Calculated properties

DFT (PBEsol) run on TlSe-type InGaSe2 [I4/mcm], +1.5% biaxial strain in the (110) plane finished: mean atomic volume = 25.0 Å^3/atom
PBEsol0 run on ScInN2 [No. 166], uniaxial strain ∥ [0001]: +0.75% finished: calculated VBM–CBM gap = 3.63 eV
DFT (r2SCAN) run on wurtzite GaN [P63mc], +2% biaxial strain in the (0001) plane finished: min. optical phonon freq. at Γ (imag. as negative) = 144.5 cm-1, ε∞ (isotropic average) = 5.562, polarization-averaged long-wavelength refractive index = 2.358; vs observed: unstrained GaN (P63mc): refractive index = 2.6 (at 400 nm); unstrained GaN (hexagonal, P63mc): electronic permittivity = 5.35 (298 K)
PBE+D3(BJ) run on W3S5Se [No. 8], under biaxial strain of +3% in the (001) plane (remark: doubtful) finished: ε∞ (isotropic average) = 12.63, polarization-averaged long-wavelength refractive index = 3.554
DFT (PBE) run on ZrMoN2 [No. 164], uniaxial strain ∥ [1-100]: +2% finished: mean atomic volume = 11.3 Å^3/atom
DFT (PBEsol) run on Li6CdZn [No. 166] finished: E_f = -0.12 eV/atom
vdW-DF-cx run on Sr2Hg4CdIn [No. 166], uniaxial strain ∥ [1-100]: +0.8% finished: density of states within about 0.2 eV of the Fermi energy = 0.396 states/eV per atom, strain energy per atom = 0.263 meV atom⁻¹, uniaxial tensile stress (negative in compression) = 0.325 GPa
DFT (PBEsol) run on TiTa2Nb2N5 [No. 12] finished: mean atomic volume = 10.3 Å^3/atom
revPBE run on KCaPbNbO6 [No. 216] finished: CBM effective mass = 0.28 m₀
DFT (r2SCAN) run on HfZr [No. 187] finished: mean atomic volume = 22.9 Å^3/atom
DFT (PBE) run on PtSTe [P-6m2] finished: Fermi-level density of states = 0.587 states/eV per atom
DFT (LDA) run on Mo3IrO8 [No. 148], under biaxial strain of -2.4% in the (0001) plane finished: magnetic moment per atom = 0.24 μ_B/atom
DFT (PBEsol) run on hexagonal close-packed zirconium, under biaxial strain of -2.4% in the (0001) plane (remark: without LO-TO splitting) finished: top zone-centre optical mode = 174 cm-1
PBE+D3(BJ) run on LiO4Br, two-dimensional structure finished: electron affinity = 5.06 eV
rev-vdW-DF2 run on In2PI [No. 187] finished: density ρ = 4.234 g/cm3, ⟨dNN⟩ = 2.820 angstrom, cell parameter a = 4.213 angstrom, lattice parameter c = 19.78 angstrom, average of the 3 shortest interatomic distances from the I site = 3.138 angstrom
MACE-MPA-0 (machine-learned potential) run on Ga3B3N4Sb2 [No. 156] (remark: doubtful: it includes the strain energy of another functional's geometry) finished: E_f = 0.40 eV/atom
DFT (LDA) run on zinc-blende tantalum carbide finished: density of states within about 0.2 eV of the Fermi energy = 0.361 states/eV per atom, average Fermi velocity = 6.944 10⁵ m/s, energy difference ΔE vs. the rock salt (B1) structure = 641.5 meV atom⁻¹
PBE+D3 run on In7GaP4As4 [No. 25] (remark: doubtful: the gap is so narrow that the bands may be crossed or inverted) finished: calculated smallest direct gap = 0.050 eV
WC run on TiSn2S3Se3, two-dimensional structure, uniaxial strain of +0.5% parallel to the shortest primitive vector (remark: doubtful) finished: E_vac − EF = 5.97 eV
PET-OMat-S (machine-learned potential) run on La2ScAlO6 [No. 148], under biaxial strain of +1% in the (0001) plane finished: mean atomic volume = 12.5 Å^3/atom
PBE+U run on NaCaNi2F7 [No. 74] finished: mean atomic volume = 12.7 Å^3/atom
PET-OMAD-S (machine-learned potential) run on Li2IrIn [No. 216] finished: mean atomic volume = 15.1 Å^3/atom; vs observed: Li2IrIn (Fm-3m): volume = 17.01 Å³/atom (diffraction)
DFT (r2SCAN) run on WMoN2 [No. 26] finished: cell parameter a = 2.853 angstrom, lattice constant b = 5.014 angstrom, lattice parameter c = 5.658 angstrom, density ρ = 12.63 g/cm3, ⟨dNN⟩ = 2.160 angstrom, shortest Mo–neighbor distance in the first coordination shell = 2.188 angstrom
DFT (r2SCAN) run on LaYTa2O8 [C2] finished: calculated smallest direct gap = 4.764 eV
SevenNet-l3i5 (machine-learned potential) run on dyscrasite (Ag3Sb) [No. 25], uniaxial strain ∥ [100]: -1.6% (remark: doubtful: it relaxed to a cell whose proportions differ from the given one's by over 8%) finished: mean atomic volume = 20.3 Å^3/atom; vs observed: unstrained Ag3Sb (Pmm2): volume = 18.69 Å³/atom (diffraction)
HSE06@PBE run on low cristobalite (silica) finished: calculated VBM–CBM gap = 7.33 eV; vs observed: SiO2 (amorphous): band gap = 8.9 eV (approximate)
SevenNet-l3i5 (machine-learned potential) run on 10H-SiC [P3m1], +2.4% biaxial strain in the (0001) plane finished: strain energy per atom = 18.18 meV atom⁻¹, ⟨σ∥⟩ (tension positive) = 11.24 GPa
PET-OMat-S (machine-learned potential) run on 2H-SiGe, under biaxial strain of -2.4% in the (0001) plane (remark: without LO-TO splitting) finished: top zone-centre optical mode = 415 cm-1; vs observed: Si0.5Ge0.5 (diamond-type random alloy, Fd-3m): highest zone-centre phonon = 490 cm⁻¹ (film, 300 K, Raman scattering)
DFT (PBEsol) run on CdO [F-43m], +1.5% biaxial strain in the (001) plane, other dimensions held (remark: without LO-TO splitting) finished: top zone-centre optical mode = 319 cm-1; vs observed: unstrained CdO (rocksalt, Fm-3m): highest zone-centre phonon = 262 cm⁻¹ (infrared measurements)
DFT (PBEsol) run on Sn2SSe [No. 166] finished: C44 = 50.88 GPa, νH = 0.272, polycrystalline longitudinal sound velocity = 4.137 km s⁻¹, shear sound speed (polycrystalline) = 2.314 km s⁻¹, elastic Debye temperature θD = 262.4 K
SevenNet-0 (machine-learned potential) run on HfCoVSi2 [I-4m2] finished: E_f = -0.66 eV/atom
DFT (r2SCAN) run on cubic silver oxide [No. 224] finished: min. optical phonon freq. at Γ (imag. as negative) = 45.37 cm-1